[GFN1-xTB (tight binding)] InGa5N6 (space group #157), +2% (10-10) biaxial strain, out-of-plane dimension fixed: strain-induced change in total energy = 7.497 meV/atom, mean in-plane normal stress in the tension-positive convention = 4.210 GPa
[DFT (PBE)] ordered In0.5Ga0.5Se, 2D slab, biaxial in-plane strain ε = -1.5% (remark: doubtful): ionization potential = 6.05 eV
[DFT (PBE)] ordered Mo0.5W0.5Se2, 2D slab: unit-cell edge length a = 3.294 Å, unit-cell edge length b = 5.955 Å, ⟨dNN⟩ = 2.554 Å, thickness t measured between outermost atomic centres = 3.766 Å
[DFT (PBEsol)] ordered In0.375Al0.625N (space group #8): volume per atom = 12.2 Å³ per atom
[revTPSS] silver tantalate (AgTaO3) (space group #167), +0.75% uniaxial deformation along [0001]: volume per atom = 12.2 Å³ per atom; vs expt.: unstrained AgTaO3 (R3c): volume 12.10 Å³/atom (diffraction)
[DFT (PBEsol)] MoReSe4, sheet, -0.5% biaxial strain in its plane: work function φ = 4.32 eV
[PET-OMat-S (machine-learned potential)] MnZnTi2O6 (space group R3): volume per atom = 11.0 Å³ per atom
[optB88-vdW] Nb4P2O (space group P-6m2), at 8 GPa: density of states within about 0.2 eV of the Fermi energy = 0.475 states/eV per atom
[HSE06@PBE] GaAl2PAs2 (space group #44), at the lattice parameters of InAl2PAs2: computed Eg = 1.77 eV
[DFT (PBEsol)] ordered Pt2Ge0.5Si0.5 (space group #187): heat of formation = -0.36 eV/atom
[revPBE+D3(BJ)] Cu3In2GaSe6 (space group #115): wavenumber of the lowest-lying optical phonon at the Brillouin zone centre (negative if imaginary) = -213.6 cm^-1
[PBE+D3(BJ)] 1T-tin diselenide (space group #164): unit-cell edge length a = 3.835 Å, c lattice constant = 5.998 Å, ρ = 6.013 g/cc, ⟨dNN⟩ = 2.727 Å, min. Se–1NN distance = 2.727 Å, longest Se bond length in the first coordination shell = 2.727 Å; vs expt.: a = 3.799 Å (CdI2 type (C6)), density 6.01 g/cm³ (trigonal)